Computed values

Compound; Symmetry; Case; observed; Theory; Result
trigonal GaAl2As3 (gallium aluminum arsenide); P3m1, No. 156; -; -; DFT-PBEsol; "lattice constant a 4.015 Å; lattice constant c 19.65 Å; density 4.219 g/cm³; mean distance to the nearest neighbour 2.456 Å"
orthorhombic Al2SiO5; Pnnm, No. 58; -1.5% (001) biaxial strain; unstrained Al2SiO5 (Pnnm): volume = 10.71 Å³/atom (295 K, diffraction); MACE-MPA-0 (machine-learned potential); volume 10.8 Å³ per atom
tetragonal GaGe (gallium germanide); I-4m2, No. 119; -; -; SevenNet-0 (machine-learned potential); formation energy 0.11 eV per atom
monoclinic Mg4CuGaO6 (magnesium copper gallium oxide); P2/m, No. 10; pressurized to 4 GPa; -; DFT-PBEsol; "lattice constant a 5.180 Å; lattice constant b 2.998 Å; lattice constant c 7.228 Å; density 4.840 g/cm³; mean distance to the nearest neighbour 2.003 Å; shortest distance from Ga to its first shell of neighbours 1.902 Å"